Relaxed structures from a DFT study of interstitial B in Al2O3 (R-3c)

They can include metastable forms and reference structures, such as a clean host or a free molecule. Learned potentials proposed many of the starting structures, and made any amorphous part.

A periodic cell (Al32BO48, charge +2, atomic moments summing to 0.7 μB), relaxed in r2SCAN with forces of up to 0.16 eV/Å left:
81
Lattice="-4.7595 -8.2436 0 -9.5189 0 0 -4.7595 -2.7479 -8.6638" pbc="T T T"
Al -14.274 -8.218 -8.414
Al -9.507 -8.238 -8.414
Al -7.149 -4.113 -8.414
Al -11.897 -4.108 -8.075
O -13.357 -9.606 -7.588
O -15.927 -8.341 -7.571
O -11.169 -8.338 -7.587
O -8.787 -6.745 -7.571
O -6.216 -5.483 -7.571
O -6.405 -2.624 -7.588
O -8.613 -9.619 -7.545
O -13.526 -6.753 -7.545
O -10.95 -5.499 -7.523
O -13.574 -4.233 -7.522
O -8.791 -4.197 -7.544
O -11.165 -2.594 -7.523
Al -11.871 -6.871 -6.711
Al -7.137 -6.857 -6.741
Al -9.516 -2.705 -6.711
Al -4.784 -2.748 -6.711
Al -11.896 -9.604 -6.416
Al -16.669 -9.586 -6.23
Al -14.286 -5.502 -6.23
Al -9.494 -5.481 -6.23
O -15.018 -9.725 -5.419
O -7.866 -8.112 -5.405
O -15.204 -6.861 -5.405
O -10.44 -6.841 -5.419
O -12.621 -5.611 -5.397
O -7.859 -5.597 -5.405
O -10.234 -3.986 -5.397
O -5.473 -4.004 -5.42
O -12.834 -2.73 -5.397
O -10.357 -9.69 -5.313
O -12.591 -8.231 -5.311
O -7.981 -2.65 -5.312
Al -14.343 -8.231 -4.57
Al -9.484 -8.172 -4.57
Al -7.103 -4.166 -4.57
Al -11.897 -4.109 -4.541
Al -7.136 -6.856 -4.064
Al -11.89 -6.773 -4.063
Al -9.591 -2.771 -4.064
Al -4.688 -2.78 -4.064
Al -7.138 -1.36 -3.792
O -10.937 -8.142 -3.304
O -6.351 -2.923 -3.305
O -8.883 -1.26 -3.305
O -6.234 -8.228 -3.234
O -13.53 -6.995 -3.229
O -8.776 -6.952 -3.234
O -6.4 -5.389 -3.234
O -11.143 -5.339 -3.229
O -8.58 -4.08 -3.228
O -3.82 -4.145 -3.229
O -11.207 -2.841 -3.229
O -4.061 -1.25 -3.228
Al -9.497 -5.468 -2.391
Al -4.754 -5.507 -2.391
Al -2.4 -1.351 -2.392
Al -14.266 -8.259 -1.935
Al -9.547 -8.225 -1.935
Al -11.896 -4.109 -1.888
Al -7.117 -4.085 -1.935
B -7.138 -1.361 -1.561
O -7.893 -8.351 -1.079
O -5.465 -6.764 -1.079
O -10.251 -6.75 -1.074
O -12.813 -5.504 -1.063
O -8.053 -5.454 -1.078
O -10.23 -4.205 -1.063
O -5.487 -4.213 -1.073
O -3.128 -2.617 -1.063
O -10.432 -1.364 -1.073
O -12.607 -8.424 -1.003
O -7.805 -2.566 -1.004
O -5.759 -1.337 -1.004
Al -7.137 -6.857 -0.319
Al -11.879 -6.844 -0.209
Al -4.756 -2.757 -0.209
Al -9.537 -2.726 -0.208

A periodic cell (Al76BO114, charge +2, atomic moments summing to 0.7 μB), relaxed in r2SCAN:
191
Lattice="7.1392 9.6176 4.3319 11.8987 -1.3739 -4.3319 -4.7595 10.9915 -4.3319" pbc="T T T"
O 7.855 8.133 -7.581
O 5.478 9.731 -7.582
O 8.067 10.98 -7.58
Al 7.127 9.616 -6.741
Al 7.11 6.872 -6.27
Al 4.766 11.003 -6.256
Al 9.511 10.989 -6.259
O 8.77 6.742 -5.454
O 8.806 4.241 -5.414
O 6.211 5.491 -5.42
O 4.032 6.758 -5.407
O 1.652 8.354 -5.413
O 6.405 8.358 -5.414
O 3.841 9.619 -5.407
O 8.592 9.619 -5.419
O 1.66 10.886 -5.398
O 6.411 10.886 -5.414
O 11.167 10.862 -5.414
O 4.041 12.491 -5.415
O 8.791 12.479 -5.414
O 10.969 13.741 -5.415
O 6.229 13.767 -5.414
O 8.781 15.019 -5.42
O 11.061 5.577 -5.316
O 11.197 8.24 -5.315
Al 7.118 4.114 -4.576
Al 11.941 4.056 -4.592
Al -0.001 8.244 -4.617
Al 4.761 8.242 -4.569
Al 9.44 8.239 -4.591
Al 2.391 12.38 -4.577
Al 7.139 12.374 -4.573
Al 11.901 12.387 -4.576
Al 9.524 16.461 -4.544
Al 11.896 1.35 -4.088
Al 9.447 5.45 -4.096
Al 4.763 5.489 -4.098
Al -2.397 9.62 -4.084
Al 2.389 9.631 -4.084
Al 7.118 9.631 -4.088
Al 11.893 9.702 -4.097
Al 4.768 13.749 -4.091
Al 9.519 13.725 -4.085
Al 11.885 17.864 -4.091
Al 11.897 6.87 -3.811
O 12.633 2.839 -3.255
O 7.88 2.87 -3.253
O 5.681 4.118 -3.254
O 12.686 5.306 -3.333
O 3.121 5.365 -3.262
O 7.84 5.385 -3.251
O 0.74 6.984 -3.256
O 10.15 6.969 -3.332
O -1.462 8.233 -3.256
O 8.039 8.249 -3.254
O 12.858 8.334 -3.333
O 0.72 9.515 -3.256
O 12.641 11.127 -3.251
O 10.443 12.349 -3.253
O 0.932 12.387 -3.262
O 3.118 13.642 -3.251
O 12.623 13.631 -3.254
O 5.494 15.243 -3.25
O 14.984 15.224 -3.262
O 12.803 16.489 -3.251
O 10.228 17.746 -3.25
O 8.062 0.007 -3.243
O 10.251 1.267 -3.248
O 10.455 4.145 -3.239
O 5.473 6.983 -3.245
O 3.272 8.245 -3.222
O 5.474 9.507 -3.248
O 10.259 9.482 -3.239
O -1.638 11.077 -3.222
O 3.114 11.114 -3.249
O 7.869 11.098 -3.248
O 5.687 12.373 -3.25
O -1.646 13.615 -3.245
O 7.873 13.623 -3.243
O 10.241 15.217 -3.243
O 8.07 16.458 -3.189
Al 14.281 2.733 -2.404
Al 4.767 2.751 -2.409
Al 9.53 2.753 -2.403
Al 2.396 6.823 -2.43
Al -2.43 6.879 -2.431
Al 7.123 6.874 -2.404
Al 0.032 11.03 -2.431
Al 4.763 11.002 -2.41
Al 9.516 10.979 -2.403
Al 14.289 11.003 -2.404
Al 2.373 15.119 -2.409
Al 7.131 15.075 -2.38
Al 11.896 15.105 -2.41
Al 9.555 19.248 -2.38
Al -0.001 8.244 -2.079
Al 4.767 0.02 -1.896
Al 2.392 4.096 -1.939
Al 7.142 4.124 -1.927
Al 11.912 4.135 -1.949
Al 9.522 8.224 -1.949
Al 14.259 8.249 -1.949
Al 4.76 8.251 -1.927
Al 2.395 12.39 -1.939
Al 7.145 12.353 -1.924
Al 11.897 12.361 -1.927
Al 16.663 12.361 -1.927
Al -0.004 16.49 -1.927
Al 4.738 16.484 -1.895
Al 9.532 16.471 -1.895
B 11.898 6.87 -1.565
O 4.029 1.487 -1.075
O 1.456 2.742 -1.083
O 6.224 2.753 -1.09
O -0.729 4.006 -1.087
O 4.037 4.008 -1.088
O 8.804 4.031 -1.086
O 1.674 5.599 -1.123
O 6.415 5.613 -1.083
O 15.903 5.61 -1.086
O 3.822 6.88 -1.082
O 8.615 6.868 -1.088
O 6.41 8.13 -1.082
O 15.898 8.129 -1.082
O 4.033 9.732 -1.088
O 8.807 9.704 -1.082
O 13.538 9.714 -1.088
O 1.453 11.017 -1.123
O 6.22 10.987 -1.083
O 10.986 10.969 -1.086
O 15.733 10.992 -1.082
O 8.795 12.237 -1.083
O 13.551 12.247 -1.083
O 4.035 12.257 -1.082
O 6.409 13.847 -1.075
O 11.169 13.843 -1.09
O 1.649 13.858 -1.088
O 3.836 15.112 -1.075
O 8.596 15.102 -1.066
O 1.643 16.38 -1.09
O 6.408 16.375 -1.081
O 4.02 17.979 -1.066
O 6.216 19.238 -1.081
O 11.229 5.667 -1.014
O 13.275 6.891 -1.014
O 11.191 8.051 -1.014
O 1.537 8.166 -0.984
Al 2.414 9.688 -0.26
Al 2.38 1.378 -0.237
Al 4.776 5.483 -0.244
Al 9.493 5.503 -0.212
Al 7.145 9.613 -0.241
Al 11.917 9.636 -0.213
Al 16.65 9.614 -0.241
Al 4.756 13.739 -0.237
Al 9.524 13.722 -0.245
Al 2.361 17.865 -0.245
Al 4.762 2.756 0.235
Al 2.454 6.831 0.235
Al 7.126 6.876 0.247
Al 4.78 11.002 0.243
Al 9.522 10.979 0.241
Al 14.29 10.999 0.247
Al 2.371 15.113 0.235
Al 7.145 15.098 0.247
Al 11.898 6.87 0.592
O 5.492 4.235 1.078
O 3.314 5.472 1.081
O 8.057 5.505 1.089
O 5.472 6.764 1.079
O 10.217 6.764 1.143
O 3.081 8.356 1.093
O 7.86 8.353 1.089
O 12.647 8.378 1.143
O 5.675 9.619 1.083
O 10.453 9.603 1.082
O 3.123 10.896 1.077
O 7.87 10.871 1.082
O 12.637 10.879 1.088
O 5.495 12.488 1.084
O 10.254 12.462 1.081
O 8.066 13.729 1.083
O 3.31 13.751 1.087
O 5.503 15.026 1.11
Al 4.748 8.252 1.929
Al 7.145 12.357 1.922
Al 9.489 8.27 1.952
Al 7.124 9.619 2.408
O 6.199 8.247 3.249
O 6.404 11.102 3.249
O 8.786 9.51 3.257

A periodic cell (Al32BO48, charge +2, net moment 1 μB), relaxed in HSE06 with forces of up to 0.15 eV/Å left:
81
Lattice="-4.7595 -8.2436 0 -9.5189 0 0 -4.7595 -2.7479 -8.6638" pbc="T T T"
Al -14.273 -8.218 -8.413
Al -9.508 -8.239 -8.413
Al -7.148 -4.112 -8.413
Al -11.896 -4.108 -8.073
O -13.354 -9.606 -7.584
O -15.928 -8.342 -7.569
O -11.169 -8.34 -7.583
O -8.788 -6.743 -7.57
O -6.214 -5.483 -7.57
O -6.407 -2.621 -7.584
O -8.613 -9.621 -7.545
O -13.525 -6.751 -7.545
O -10.95 -5.492 -7.519
O -13.567 -4.235 -7.518
O -8.792 -4.195 -7.544
O -11.171 -2.596 -7.519
Al -11.868 -6.869 -6.712
Al -7.137 -6.857 -6.739
Al -4.783 -2.753 -6.712
Al -9.52 -2.704 -6.712
Al -11.897 -9.604 -6.414
Al -16.672 -9.587 -6.229
Al -14.284 -5.504 -6.229
Al -9.494 -5.477 -6.229
O -15.02 -9.726 -5.421
O -7.869 -8.113 -5.406
O -15.202 -6.862 -5.405
O -10.439 -6.839 -5.42
O -12.617 -5.613 -5.394
O -7.858 -5.596 -5.405
O -10.235 -3.982 -5.394
O -5.471 -4.006 -5.421
O -12.838 -2.733 -5.394
O -10.356 -9.692 -5.313
O -12.591 -8.23 -5.312
O -7.982 -2.65 -5.312
Al -14.343 -8.233 -4.572
Al -9.486 -8.171 -4.572
Al -7.102 -4.165 -4.572
Al -11.897 -4.109 -4.536
Al -7.137 -6.856 -4.068
Al -11.889 -6.774 -4.063
Al -9.591 -2.77 -4.064
Al -4.689 -2.781 -4.064
Al -7.138 -1.36 -3.801
O -10.937 -8.148 -3.315
O -6.356 -2.919 -3.316
O -8.878 -1.257 -3.315
O -6.233 -8.229 -3.237
O -13.53 -6.994 -3.228
O -8.777 -6.952 -3.238
O -6.401 -5.387 -3.238
O -11.146 -5.339 -3.228
O -8.579 -4.081 -3.228
O -3.819 -4.143 -3.228
O -11.205 -2.842 -3.228
O -4.061 -1.249 -3.229
Al -9.497 -5.468 -2.391
Al -4.755 -5.507 -2.391
Al -2.4 -1.351 -2.391
Al -14.267 -8.26 -1.938
Al -9.547 -8.224 -1.938
Al -11.896 -4.108 -1.887
Al -7.116 -4.085 -1.939
B -7.137 -1.362 -1.552
O -7.891 -8.351 -1.08
O -10.252 -6.75 -1.074
O -5.466 -6.764 -1.08
O -12.815 -5.504 -1.062
O -8.054 -5.456 -1.08
O -10.228 -4.207 -1.061
O -5.487 -4.214 -1.073
O -3.128 -2.616 -1.061
O -10.432 -1.363 -1.073
O -12.605 -8.427 -1.001
O -7.803 -2.564 -1.002
O -5.762 -1.336 -1.002
Al -7.137 -6.856 -0.319
Al -11.877 -6.842 -0.207
Al -4.755 -2.759 -0.207
Al -9.539 -2.724 -0.206

A periodic cell (Al32BO48, charge +2, net moment 1 μB), relaxed in DD-RSH-CAM:
81
Lattice="-4.7595 -8.2436 0 -9.5189 0 0 -4.7595 -2.7479 -8.6638" pbc="T T T"
Al -14.271 -8.216 -8.413
Al -9.507 -8.241 -8.413
Al -7.152 -4.111 -8.413
Al -11.897 -4.108 -8.061
O -13.354 -9.606 -7.585
O -15.931 -8.346 -7.572
O -11.17 -8.34 -7.584
O -8.79 -6.737 -7.573
O -6.209 -5.483 -7.573
O -6.407 -2.62 -7.585
O -8.611 -9.622 -7.543
O -13.524 -6.749 -7.542
O -10.948 -5.487 -7.512
O -13.565 -4.239 -7.512
O -8.794 -4.196 -7.542
O -11.176 -2.596 -7.512
Al -11.863 -6.866 -6.711
Al -7.137 -6.856 -6.741
Al -4.783 -2.758 -6.71
Al -9.523 -2.701 -6.71
Al -11.896 -9.604 -6.421
Al -16.676 -9.587 -6.227
Al -14.281 -5.508 -6.227
Al -9.492 -5.473 -6.226
O -15.024 -9.727 -5.425
O -7.87 -8.109 -5.405
O -15.206 -6.866 -5.405
O -10.437 -6.835 -5.425
O -12.615 -5.618 -5.389
O -7.853 -5.597 -5.405
O -10.232 -3.978 -5.389
O -5.468 -4.01 -5.425
O -12.843 -2.733 -5.389
O -10.361 -9.692 -5.314
O -12.588 -8.235 -5.313
O -7.98 -2.646 -5.314
Al -14.341 -8.238 -4.575
Al -9.49 -8.171 -4.575
Al -7.098 -4.161 -4.575
Al -11.897 -4.109 -4.531
Al -7.137 -6.856 -4.065
Al -11.89 -6.777 -4.068
Al -9.588 -2.768 -4.069
Al -4.692 -2.779 -4.069
Al -7.137 -1.36 -3.807
O -10.934 -8.152 -3.333
O -6.36 -2.919 -3.333
O -8.877 -1.253 -3.332
O -6.228 -8.231 -3.239
O -13.531 -6.995 -3.225
O -8.782 -6.955 -3.239
O -6.401 -5.381 -3.239
O -11.15 -5.34 -3.226
O -8.578 -4.08 -3.226
O -3.819 -4.138 -3.227
O -11.201 -2.845 -3.226
O -4.061 -1.248 -3.226
Al -9.496 -5.466 -2.391
Al -4.753 -5.508 -2.391
Al -2.401 -1.351 -2.391
Al -14.267 -8.258 -1.942
Al -9.546 -8.225 -1.942
Al -11.897 -4.109 -1.887
Al -7.118 -4.086 -1.942
B -7.137 -1.362 -1.534
O -7.886 -8.352 -1.083
O -10.253 -6.752 -1.075
O -5.469 -6.759 -1.083
O -12.818 -5.503 -1.058
O -8.056 -5.461 -1.083
O -10.229 -4.211 -1.058
O -5.488 -4.213 -1.074
O -3.125 -2.615 -1.059
O -10.431 -1.364 -1.074
O -12.603 -8.436 -0.994
O -7.798 -2.558 -0.995
O -5.77 -1.335 -0.995
Al -7.137 -6.857 -0.32
Al -11.877 -6.841 -0.203
Al -4.753 -2.759 -0.203
Al -9.54 -2.726 -0.203

A periodic cell (Al32BO48, charge +2, atomic moments summing to 0.7 μB), relaxed in r2SCAN:
81
Lattice="-4.7595 -8.2436 0 -9.5189 0 0 -4.7595 -2.7479 -8.6638" pbc="T T T"
Al -14.265 -8.211 -8.441
Al -9.489 -8.249 -8.441
Al -7.151 -4.123 -8.441
O -13.332 -9.574 -7.602
O -8.573 -9.637 -7.601
O -11.135 -8.376 -7.602
O -15.91 -8.328 -7.593
O -8.768 -6.766 -7.594
O -13.522 -6.723 -7.601
O -6.227 -5.489 -7.593
O -8.81 -4.222 -7.601
O -6.438 -2.632 -7.602
O -10.929 -5.57 -7.516
O -13.629 -4.216 -7.515
O -11.107 -2.553 -7.516
Al -11.888 -4.113 -7.029
Al -11.881 -6.944 -6.766
Al -7.129 -6.861 -6.761
Al -9.441 -2.692 -6.766
Al -4.824 -2.705 -6.766
Al -16.614 -9.551 -6.259
Al -11.889 -9.609 -6.294
Al -14.336 -5.486 -6.259
Al -9.475 -5.546 -6.26
O -12.584 -5.49 -5.516
O -10.351 -4.028 -5.517
O -12.733 -2.823 -5.516
O -14.983 -9.713 -5.41
O -10.226 -9.736 -5.435
O -12.611 -8.107 -5.436
O -7.853 -8.124 -5.424
O -15.193 -6.857 -5.424
O -10.43 -6.878 -5.41
O -7.86 -5.605 -5.424
O -5.493 -3.995 -5.41
O -8.069 -2.742 -5.435
Al -14.275 -8.214 -4.599
Al -9.486 -8.24 -4.599
Al -7.144 -4.13 -4.599
Al -11.888 -4.113 -4.415
Al -7.129 -6.861 -4.092
Al -11.859 -6.849 -4.118
Al -4.753 -2.77 -4.118
Al -9.532 -2.72 -4.117
O -10.943 -8.225 -3.31
O -6.207 -8.234 -3.26
O -13.515 -6.962 -3.285
O -8.778 -6.972 -3.261
O -6.401 -5.376 -3.26
O -8.607 -4.098 -3.285
O -6.403 -2.875 -3.31
O -4.024 -1.278 -3.286
O -8.799 -1.237 -3.31
O -11.16 -5.377 -3.247
O -3.828 -4.112 -3.247
O -11.156 -2.849 -3.247
Al -7.128 -1.365 -2.749
Al -9.5 -5.48 -2.415
Al -4.747 -5.499 -2.415
Al -2.38 -1.362 -2.415
Al -14.289 -8.244 -1.96
Al -9.506 -8.211 -1.96
Al -7.11 -4.127 -1.96
Al -11.888 -4.113 -1.85
O -12.557 -8.404 -1.163
O -7.839 -2.548 -1.163
O -5.75 -1.389 -1.163
O -7.878 -8.354 -1.104
O -10.24 -6.759 -1.093
O -5.463 -6.765 -1.105
O -12.803 -5.514 -1.087
O -8.046 -5.466 -1.105
O -10.217 -4.207 -1.086
O -5.484 -4.22 -1.093
O -3.125 -2.621 -1.087
O -10.422 -1.363 -1.093
B -7.129 -1.367 -0.609
Al -7.129 -6.861 -0.277
Al -11.868 -6.884 -0.228
Al -9.5 -2.71 -0.227
Al -4.779 -2.746 -0.228
